Simulation summary

Rb2KInF6 (P21/c) by r2SCAN meta-GGA → atomic volume 18.8 Å3/atom [expt.: volume 18.60 Å³/atom (143 K, diffraction)]